{"compound": "Ni2Cl3Br", "space_group": "C2/m", "system": "+3% biaxial strain in the (001) plane", "method": "LDA", "hole mass (harmonic mean over directions) [m_e]": 1.136, "largest spin moment on one atom [μB]": 1.406}
{"compound": "CdZn3S4", "space_group": "P3m1", "method": "WC", "formation energy [eV/atom]": -0.8}
{"compound": "orthorhombic Al1 B3 N4", "space_group": "Imm2, orthorhombic", "system": "P = 6 GPa", "method": "PBE+D3(BJ)", "lattice constant a [Å]": 2.619, "lattice constant b [Å]": 11.84, "lattice constant c [Å]": 4.683, "density [g/cm³]": 2.639, "mean distance to the nearest neighbour [Å]": 1.491, "shortest distance from N to its first shell of neighbours [Å]": 1.358}
{"compound": "rhombohedral Al1 Bi2 O6 Sc1", "space_group": "R3, rhombohedral", "method": "MACE-MPA-0 (machine-learned potential)", "remark": "doubtful: it relaxed to a cell whose proportions differ from the given one's by over 8%", "shear modulus (Hill average) [GPa]": 16.31, "Young's modulus (Hill average) [GPa]": 39.90, "elastic constant C11 [GPa]": 128.3, "elastic constant C12 [GPa]": 41.64, "elastic constant C13 [GPa]": 3.90, "elastic constant C33 [GPa]": 7.86}
{"compound": "fluorite-type silicon(IV) oxide", "method": "rSCAN", "volume [Å³/atom]": 8, "experimental value": "SiO2 (P3121): volume = 12.56 Å³/atom (diffraction)"}
{"compound": "orthorhombic Cd4 Ni2 Pr3 Tm2", "space_group": "Pbam, orthorhombic", "method": "PBE", "lattice constant a [Å]": 7.950, "lattice constant b [Å]": 18.64, "lattice constant c [Å]": 3.617}
{"compound": "rock-salt AgCl", "space_group": "Fm-3m", "system": "-0.75% uniaxial strain along [110]", "method": "PBEsol+D3", "energy relative to the unstrained cell [meV/atom]": 0.085, "uniaxial stress, positive in tension [GPa]": -0.164}
{"compound": "2H delafossite silver aluminium oxide", "system": "biaxially strained by +0.5% in the (0001) plane", "method": "PBEsol", "remark": "without LO-TO splitting", "highest zone-center phonon [cm-1]": 776, "experimental value": "unstrained AgAlO2 (3-layer polytype, R-3m): highest zone-centre phonon = 711 cm⁻¹ (powder, Raman)"}
{"compound": "SrPbF4", "space_group": "P4/mmm", "method": "LDA", "calculated band gap [eV]": 4.0}
{"compound": "Sb2 Se1 Te2", "system": "sheet, -1.5% in-plane biaxial strain", "method": "PBEsol", "calculated smallest direct gap [eV]": 0.861}
{"compound": "Co3O4", "space_group": "Fd-3m", "system": "-2.25% biaxial strain in the (111) plane, other dimensions held", "method": "PBEsol", "remark": "not the ground state", "magnetic moment [μB/atom]": 0.4}
{"compound": "monoclinic Ga1 In3 Se3 Te1", "space_group": "Pm, monoclinic", "method": "PBE+D3(BJ)", "formation energy [eV/atom]": -0.4}
{"compound": "PtAg2NiSi4", "space_group": "Pm", "method": "PBE", "volume [Å³/atom]": 17}
{"compound": "α-gallium(III) phosphate", "space_group": "P3121, trigonal", "system": "biaxially strained by -1.5% in the (0001) plane", "method": "PBE", "volume [Å³/atom]": 13, "experimental value": "unstrained GaPO4 (P3121): volume = 12.74 Å³/atom (293 K, diffraction)"}
{"compound": "LuYOsZn", "space_group": "F-43m", "method": "r2SCAN", "formation energy [eV/atom]": -0.3}
{"compound": "α-nickel sulphide", "space_group": "P63/mmc, hexagonal", "system": "biaxially strained by +2.4% in the (0001) plane", "method": "MACE-MPA-0 (machine-learned potential)", "volume [Å³/atom]": 14, "experimental value": "unstrained NiS (P63/mmc): volume = 13.71 Å³/atom (300 K, diffraction)"}
{"compound": "potarite (PdHg)", "space_group": "P4/mmm, tetragonal", "method": "PBEsol", "elastic constant C13 [GPa]": 137.2, "elastic constant C33 [GPa]": 169.1, "elastic constant C44 [GPa]": 62.67, "Poisson's ratio (Hill average)": 0.381, "longitudinal speed of sound in a polycrystal [km/s]": 3.636, "transverse speed of sound in a polycrystal [km/s]": 1.595}
{"compound": "Y3In2Al3N8", "space_group": "Cm", "system": "-2.4% biaxial strain in the (001) plane", "method": "HSE06@PBE", "calculated smallest direct gap [eV]": 2.563}
{"compound": "orthorhombic O4 Ta1 Ti1", "space_group": "Cmmm, orthorhombic", "method": "PBEsol", "density of states within about 0.2 eV of the Fermi level [states/eV per atom]": 0.536, "spin polarisation near the Fermi level [%]": 38.63, "largest spin moment on one atom [μB]": 0.310}
{"compound": "hexagonal Al1 N2 Y1", "space_group": "P-6m2, hexagonal", "method": "PET-OMat-S (machine-learned potential)", "bulk modulus [GPa]": 139}
{"compound": "rocksalt titanium(IV) carbide", "method": "PBE", "density of states at the Fermi level [states/eV per atom]": 0.152, "mean Fermi velocity [10⁵ m/s]": 5.667}
{"compound": "clausthalite (lead monoselenide)", "method": "PBE", "volume [Å³/atom]": 30, "experimental value": "volume = 28.71 Å³/atom (diffraction)"}
{"compound": "cubic Gd1 Ni2", "space_group": "Fd-3m, cubic", "method": "r2SCAN", "magnetic moment [μB/atom]": 0.0, "experimental value": "saturation moment per atom = 2.206 μB (polycrystal, 5 K, magnetisation isotherm)"}
{"compound": "Ga6P4SbAs", "space_group": "Pm", "system": "-3.6% biaxial strain in the (001) plane", "method": "revPBE", "calculated smallest direct gap [eV]": 0.291}
{"compound": "Cd2Sn2STe3", "space_group": "Pmmm", "method": "PBEsol", "density [g/cm³]": 6.765, "mean distance to the nearest neighbour [Å]": 2.922, "lattice constant a [Å]": 4.197, "lattice constant b [Å]": 6.085, "lattice constant c [Å]": 8.430, "mean distance from the Cd site to its 6 nearest neighbours [Å]": 2.997}
{"compound": "tetragonal Al1 Ga1 In2 N4", "space_group": "I-4, tetragonal", "method": "r2SCAN", "volume [Å³/atom]": 13}
{"compound": "Mg3Y2As4", "space_group": "P-43m", "method": "PBE", "hole mass (harmonic mean over directions) [m_e]": 0.488}
{"compound": "Pt2 Se6 Sn1", "system": "sheet", "method": "HSE06", "electron affinity [eV]": 4.3}
{"compound": "cotunnite-type barium dihydride", "method": "optB88-vdW", "electron effective mass [m_e]": 0.62}
{"compound": "Li3AsTe4", "space_group": "I-42m", "method": "PW91", "remark": "doubtful: it includes the strain energy of another functional's geometry", "formation energy [eV/atom]": -0.5}
{"compound": "anatase HfO2", "space_group": "I41/amd", "method": "rVV10", "bulk modulus [GPa]": 183, "experimental value": "HfO2 (PbCl2 type, Pnma): bulk modulus = 340 GPa"}
{"compound": "HfWTi2Si4", "space_group": "Pm", "method": "LAK", "density of states within about 0.2 eV of the Fermi level [states/eV per atom]": 0.469}